{"compound": "tetragonal As2 Ga3 P1", "space_group": "I-4m2", "system": "same cell size and shape as In3PAs2", "method": "GFN1-xTB (tight binding)", "elastic modulus C44 [GPa]": 26.18, "isotropic Poisson ratio (VRH)": 0.153, "polycrystalline longitudinal sound velocity [km s⁻¹]": 3.875, "v_t (polycrystal) [km s⁻¹]": 2.480, "Debye temperature Θ_D from the average sound velocity [K]": 268.7}
{"compound": "trigonal hafnium tin selenide Hf2SnSe6", "space_group": "P-31m", "method": "BEEF-vdW", "elastic modulus C44 [GPa]": 2.77, "isotropic Poisson ratio (VRH)": 0.264}
{"compound": "rhombohedral Al5 As3 N1 P1", "space_group": "R3m", "method": "PET-MAD-S 1.6 (machine-learned potential)", "elastic modulus C44 [GPa]": 38.62, "isotropic Poisson ratio (VRH)": 0.371, "hardness (Vickers, empirical estimate) [GPa]": 3.561}
{"compound": "tetragonal zinc sulfide ZnS", "space_group": "P4_2/mnm", "method": "Stillinger-Weber (force field)", "elastic modulus C44 [GPa]": 29.28, "isotropic Poisson ratio (VRH)": 0.352, "polycrystalline longitudinal sound velocity [km s⁻¹]": 6.001, "v_t (polycrystal) [km s⁻¹]": 2.871, "Debye temperature Θ_D from the average sound velocity [K]": 342.3, "lab value": "ZnS (phase not stated): Poisson's ratio = 0.29 (FLIR grade), Debye temperature = 336 K (from elastic constants extrapolated to 0 K); ZnS (sphalerite, F-43m): transverse speed of sound = 2.56 km/s (mean value for mineral); ZnS (β, F-43m): longitudinal speed of sound = 5.51 km/s"}
{"compound": "PbHg3STe3", "space_group": "R3m", "method": "SevenNet-0 (machine-learned potential)", "elastic modulus C44 [GPa]": 3.37, "isotropic Poisson ratio (VRH)": 0.415, "polycrystalline longitudinal sound velocity [km s⁻¹]": 2.301, "v_t (polycrystal) [km s⁻¹]": 0.876, "Debye temperature Θ_D from the average sound velocity [K]": 89.07}
{"compound": "tetragonal yttrium ruthenium platinum silicide Y2RuPt3Si4", "space_group": "P-4m2", "method": "SevenNet-l3i5 (machine-learned potential)", "elastic modulus C44 [GPa]": 39.37, "isotropic Poisson ratio (VRH)": 0.383, "polycrystalline longitudinal sound velocity [km s⁻¹]": 4.745, "v_t (polycrystal) [km s⁻¹]": 2.069, "Debye temperature Θ_D from the average sound velocity [K]": 269.6}
{"compound": "tetragonal zirconium titanium silicide ZrTiSi", "space_group": "I4/mmm", "method": "PET-OMat-S (machine-learned potential)", "elastic modulus C44 [GPa]": 78.19, "isotropic Poisson ratio (VRH)": 0.278}
{"compound": "hexagonal VPd3 intermetallic", "space_group": "P6_3/mmc", "method": "MACE-MPA-0 (machine-learned potential)", "elastic modulus C44 [GPa]": 32.20, "isotropic Poisson ratio (VRH)": 0.346, "polycrystalline longitudinal sound velocity [km s⁻¹]": 4.722, "v_t (polycrystal) [km s⁻¹]": 2.293, "Debye temperature Θ_D from the average sound velocity [K]": 312.1, "lab value": "VPd3 (I4/mmm): longitudinal speed of sound = 5.14 km/s (by ultrasonic measurement, on a polycrystal), transverse speed of sound = 2.66 km/s (by ultrasonic measurement, on a polycrystal)"}
{"compound": "hexagonal Ta4Al23 intermetallic", "space_group": "P6_3/mmc", "method": "SevenNet-0 (machine-learned potential)", "elastic modulus C44 [GPa]": 22.64, "isotropic Poisson ratio (VRH)": 0.371, "polycrystalline longitudinal sound velocity [km s⁻¹]": 5.239, "v_t (polycrystal) [km s⁻¹]": 2.376, "Debye temperature Θ_D from the average sound velocity [K]": 308.5}
{"compound": "tetragonal V7Cu intermetallic", "space_group": "I4/mmm", "method": "PET-OMat-S (machine-learned potential)", "elastic modulus C44 [GPa]": 20.57, "isotropic Poisson ratio (VRH)": 0.409, "polycrystalline longitudinal sound velocity [km s⁻¹]": 5.666, "v_t (polycrystal) [km s⁻¹]": 2.227, "Debye temperature Θ_D from the average sound velocity [K]": 317.1}
{"compound": "rhombohedral Ta2CoAl3 intermetallic", "space_group": "R-3m", "method": "EAM (force field)", "remark": "doubtful: it relaxed to a cell whose proportions differ from the given one's by over 8%", "elastic modulus C44 [GPa]": 34.60, "isotropic Poisson ratio (VRH)": 0.368, "polycrystalline longitudinal sound velocity [km s⁻¹]": 4.489, "v_t (polycrystal) [km s⁻¹]": 2.050, "Debye temperature Θ_D from the average sound velocity [K]": 273.1}
{"compound": "hexagonal tantalum niobium chromium nitride Ta2Nb2CrN5", "space_group": "P-6m2", "method": "PET-OMat-S (machine-learned potential)", "elastic modulus C44 [GPa]": 130.8, "isotropic Poisson ratio (VRH)": 0.252, "polycrystalline longitudinal sound velocity [km s⁻¹]": 7.132, "v_t (polycrystal) [km s⁻¹]": 4.108, "Debye temperature Θ_D from the average sound velocity [K]": 618.7}
{"compound": "In4GeBi2Te", "space_group": "I-42m", "method": "r2SCAN", "elastic modulus C44 [GPa]": 23.84, "isotropic Poisson ratio (VRH)": 0.296, "polycrystalline longitudinal sound velocity [km s⁻¹]": 3.180, "v_t (polycrystal) [km s⁻¹]": 1.710, "Debye temperature Θ_D from the average sound velocity [K]": 172.8}
{"compound": "rhombohedral strontium nickel hydride SrNiH6", "space_group": "R-3m", "method": "MACE-MPA-0+D3(BJ) (machine-learned potential)", "elastic modulus C44 [GPa]": 23.30, "isotropic Poisson ratio (VRH)": 0.279, "polycrystalline longitudinal sound velocity [km s⁻¹]": 4.755, "v_t (polycrystal) [km s⁻¹]": 2.635, "Debye temperature Θ_D from the average sound velocity [K]": 418.3}
{"compound": "tetragonal ordered Sr2Zn0.5Cd0.5Sn2OS6", "space_group": "P-4", "method": "MACE-MPA-0 (machine-learned potential)", "elastic modulus C44 [GPa]": 16.15, "isotropic Poisson ratio (VRH)": 0.277, "polycrystalline longitudinal sound velocity [km s⁻¹]": 4.074, "v_t (polycrystal) [km s⁻¹]": 2.263, "Debye temperature Θ_D from the average sound velocity [K]": 253.4}
{"compound": "tetragonal Mg5Sn3 intermetallic", "space_group": "P4/mmm", "system": "same cell size and shape as Cd5Sn3", "method": "PET-OMat-S (machine-learned potential)", "elastic modulus C44 [GPa]": 6.32, "isotropic Poisson ratio (VRH)": 0.388, "polycrystalline longitudinal sound velocity [km s⁻¹]": 3.559, "v_t (polycrystal) [km s⁻¹]": 1.520, "Debye temperature Θ_D from the average sound velocity [K]": 174.8}
{"compound": "tetragonal SrPtGa6 intermetallic", "space_group": "P4/mmm", "method": "MACE-MPA-0 (machine-learned potential)", "elastic modulus C44 [GPa]": 30.63, "isotropic Poisson ratio (VRH)": 0.302, "polycrystalline longitudinal sound velocity [km s⁻¹]": 3.752, "v_t (polycrystal) [km s⁻¹]": 1.997, "Debye temperature Θ_D from the average sound velocity [K]": 243.5}
{"compound": "YAlCO", "space_group": "R-3m", "method": "SevenNet-l3i5 (machine-learned potential)", "elastic modulus C44 [GPa]": 91.16, "isotropic Poisson ratio (VRH)": 0.257, "polycrystalline longitudinal sound velocity [km s⁻¹]": 7.963, "v_t (polycrystal) [km s⁻¹]": 4.553, "Debye temperature Θ_D from the average sound velocity [K]": 632.1}
{"compound": "trigonal Mg6Ir2Ag intermetallic", "space_group": "P-3m1", "method": "MACE-MPA-0 (machine-learned potential)", "elastic modulus C44 [GPa]": 22.74, "isotropic Poisson ratio (VRH)": 0.340, "polycrystalline longitudinal sound velocity [km s⁻¹]": 4.265, "v_t (polycrystal) [km s⁻¹]": 2.098, "Debye temperature Θ_D from the average sound velocity [K]": 270.9}
{"compound": "trigonal ordered Cd0.25Zn0.75S0.75Se0.25", "space_group": "P3m1", "method": "Stillinger-Weber (force field)", "elastic modulus C44 [GPa]": 27.71, "isotropic Poisson ratio (VRH)": 0.326, "polycrystalline longitudinal sound velocity [km s⁻¹]": 5.175, "v_t (polycrystal) [km s⁻¹]": 2.629, "Debye temperature Θ_D from the average sound velocity [K]": 314.9}
{"compound": "NbPtIn", "space_group": "P-62m", "method": "MACE-MPA-0 (machine-learned potential)", "elastic modulus C44 [GPa]": 55.59, "isotropic Poisson ratio (VRH)": 0.372, "polycrystalline longitudinal sound velocity [km s⁻¹]": 4.067, "v_t (polycrystal) [km s⁻¹]": 1.837, "Debye temperature Θ_D from the average sound velocity [K]": 236.3}
{"compound": "tetragonal Br2 Cl4 Cs1 Rb1 Ru1", "space_group": "I-4m2", "method": "PET-OMat-S (machine-learned potential)", "elastic modulus C44 [GPa]": 6.70, "isotropic Poisson ratio (VRH)": 0.273, "polycrystalline longitudinal sound velocity [km s⁻¹]": 2.149, "v_t (polycrystal) [km s⁻¹]": 1.200, "Debye temperature Θ_D from the average sound velocity [K]": 124.7}
{"compound": "trigonal Ni5Cu7 intermetallic", "space_group": "P3m1", "method": "MACE-MPA-0 (machine-learned potential)", "elastic modulus C44 [GPa]": 49.37, "isotropic Poisson ratio (VRH)": 0.325, "polycrystalline longitudinal sound velocity [km s⁻¹]": 5.157, "v_t (polycrystal) [km s⁻¹]": 2.624, "Debye temperature Θ_D from the average sound velocity [K]": 387.7}
{"compound": "BaCuZnAl", "space_group": "R3m", "method": "SevenNet-0 (machine-learned potential)", "elastic modulus C44 [GPa]": 12.15, "isotropic Poisson ratio (VRH)": 0.328, "polycrystalline longitudinal sound velocity [km s⁻¹]": 3.565, "v_t (polycrystal) [km s⁻¹]": 1.802, "Debye temperature Θ_D from the average sound velocity [K]": 207.4}
{"compound": "trigonal yttrium nickel oxide YNi2O6", "space_group": "P-31m", "method": "PET-OMat-S (machine-learned potential)", "elastic modulus C44 [GPa]": 74.89, "isotropic Poisson ratio (VRH)": 0.329, "polycrystalline longitudinal sound velocity [km s⁻¹]": 6.763, "v_t (polycrystal) [km s⁻¹]": 3.413, "Debye temperature Θ_D from the average sound velocity [K]": 511.1}
{"compound": "tetragonal HfMgTi2Bi2 intermetallic", "space_group": "I4mm", "method": "PBEsol", "elastic modulus C44 [GPa]": 13.27, "isotropic Poisson ratio (VRH)": 0.349, "polycrystalline longitudinal sound velocity [km s⁻¹]": 3.542, "v_t (polycrystal) [km s⁻¹]": 1.705, "Debye temperature Θ_D from the average sound velocity [K]": 203.9}
{"compound": "CaPdBN", "space_group": "P4/nmm", "method": "SevenNet-l3i5 (machine-learned potential)", "elastic modulus C44 [GPa]": 39.34, "isotropic Poisson ratio (VRH)": 0.329, "polycrystalline longitudinal sound velocity [km s⁻¹]": 5.512, "v_t (polycrystal) [km s⁻¹]": 2.782, "Debye temperature Θ_D from the average sound velocity [K]": 387.1}
{"compound": "hexagonal B1 Sn3 Ti5", "space_group": "P6_3/mcm", "method": "SevenNet-0 (machine-learned potential)", "elastic modulus C44 [GPa]": 50.85, "isotropic Poisson ratio (VRH)": 0.320, "polycrystalline longitudinal sound velocity [km s⁻¹]": 5.236, "v_t (polycrystal) [km s⁻¹]": 2.697, "Debye temperature Θ_D from the average sound velocity [K]": 347.3}
{"compound": "rhombohedral Mg4Au3Pb intermetallic", "space_group": "R-3m", "method": "PET-OMAD-S (machine-learned potential)", "elastic modulus C44 [GPa]": 14.93, "isotropic Poisson ratio (VRH)": 0.389, "polycrystalline longitudinal sound velocity [km s⁻¹]": 2.995, "v_t (polycrystal) [km s⁻¹]": 1.278, "Debye temperature Θ_D from the average sound velocity [K]": 161.2}
{"compound": "Ba3NbFe2S9", "space_group": "P-3m1", "method": "PET-OMat-S (machine-learned potential)", "elastic modulus C44 [GPa]": 15.76, "isotropic Poisson ratio (VRH)": 0.342, "polycrystalline longitudinal sound velocity [km s⁻¹]": 4.434, "v_t (polycrystal) [km s⁻¹]": 2.175, "Debye temperature Θ_D from the average sound velocity [K]": 258.3}
{"compound": "rhombohedral MgTi3Co4 intermetallic", "space_group": "R-3m", "method": "EAM (force field)", "elastic modulus C44 [GPa]": 26.39, "isotropic Poisson ratio (VRH)": 0.404, "polycrystalline longitudinal sound velocity [km s⁻¹]": 5.307, "v_t (polycrystal) [km s⁻¹]": 2.132, "Debye temperature Θ_D from the average sound velocity [K]": 292.1}
{"compound": "tetragonal Ni6RhCo intermetallic", "space_group": "P4/mmm", "method": "MACE-MPA-0 (machine-learned potential)", "elastic modulus C44 [GPa]": 134.1, "isotropic Poisson ratio (VRH)": 0.303, "polycrystalline longitudinal sound velocity [km s⁻¹]": 6.114, "v_t (polycrystal) [km s⁻¹]": 3.249, "Debye temperature Θ_D from the average sound velocity [K]": 479.6}